Calculated properties

Q: What does PBEsol give for AsAlNP in P2221?
A: The cell volume per atom is 16.1 Å3/atom.

Task: estimate the r2SCAN result for B19 TiAu martensite (ε_biax = +1% in the (001) plane).
Answer: cell volume per atom 17.0 Å3/atom
When unstrained TiAu (Pm-3m) is measured, the volume is 17.23 Å³/atom (diffraction).

Task: estimate the HSE06+D3 result for alpha-MgCl2 in R-3m.
Answer: cell volume per atom 22.9 Å3/atom
Experiment gives it a volume of 21.88 Å³/atom (diffraction).

Q: What does LDA give for cubic TiNbVW in F-43m?
A: The cell volume per atom is 15.1 Å3/atom.

Q: What does PBEsol give for epsilon-FeSi-type NiSi (-1.2% [111] uniaxial strain)?
A: The cell volume per atom is 11.1 Å3/atom.
Measurements on unstrained NiSi (Pnma) find a volume of 12.15 Å³/atom (diffraction).

Task: estimate the PBEsol result for orthorhombic BaAg2SnS4 in I222 (-1.2% [010] uniaxial strain).
Answer: cell volume per atom 24.1 Å3/atom
As measured, unstrained BaAg2SnS4 (I222) has a volume of 24.78 Å³/atom (diffraction).

Q: What does PBEsol give for rock-salt GaN?
A: The cell volume per atom is 9.4 Å3/atom.
Measurements on GaN (P63mc) find a volume of 11.52 Å³/atom (diffraction).

Q: What does PET-OMat-S+D3(BJ) (machine-learned potential) give for Cu2Ga2Se3S in C2 (at 2 GPa)?
A: The cell volume per atom is 20.3 Å3/atom.

Task: estimate the PET-OMAD-S (machine-learned potential) result for tetragonal RuPt3 in P4/mmm.
Answer: cell volume per atom 14.6 Å3/atom

Q: What does PET-MAD-S 1.6 (machine-learned potential) give for cubic Ra2ScBiO6 in Fm-3m?
A: The cell volume per atom is 15.4 Å3/atom.

Q: What does r2SCAN give for L12 Fe3Ge (ε_biax = -0.8% in the (001) plane)?
A: The cell volume per atom is 12.2 Å3/atom.
When unstrained Fe3Ge (P63/mmc) is measured, the volume is 12.21 Å³/atom (diffraction).

Q: What does HSE06 give for rhombohedral Ga3Al2PAs4 in R3m (-1.6% [11-20] uniaxial strain)?
A: The cell volume per atom is 22.2 Å3/atom.